First-principles data

[r²SCAN+rVV10] SrCdSnS4 (space group I-4): average volume per atom = 26 A^3/atom
[r²SCAN+rVV10] Ba2YGaTe5 (space group Cmc21): average volume per atom = 36 A^3/atom; vs experimental value: volume = 34.73 Å³/atom (153 K, diffraction)
[VASP (PBE)] ⅓ Br + ⅓ H + ⅓ OH on Si(111) at −2% strain: grafting energy E_graft = -0.404 eV per site, IP = 4.94 eV, EA = 4.58 eV
[DFT-r2SCAN] Li3Cs4F7 (space group #15): depth of the hole polaron level = 4.77 eV, stabilisation energy of the self-trapped hole relative to the delocalised hole = 1.61 eV
[VASP (PBEsol with hybrid band edges)] BAs, doped with 10^18.8 cm⁻³ Be, grown at 865 °C with anion share 0.5: log₁₀ of the free-hole density nh in cm⁻³ = 18.80, acceptor ionization energy = 0.0474 eV, log10 of the solubility limit in cm⁻³ = 19.13, dopant chemical potential relative to saturation = -0.152 eV
[DFT-HSE06] PbO2H2 (space group #164): calculated minimum vertical gap between the valence and conduction bands = 4.23 eV
[r²SCAN+rVV10] antiperovskite SnY3C (100): surface energy = 1.2 J m-2
[DFT-r2SCAN] NdPO4 (space group #180): average volume per atom = 16 A^3/atom; vs experimental value: NdPO4 (P21/c): volume = 12.14 Å³/atom (diffraction)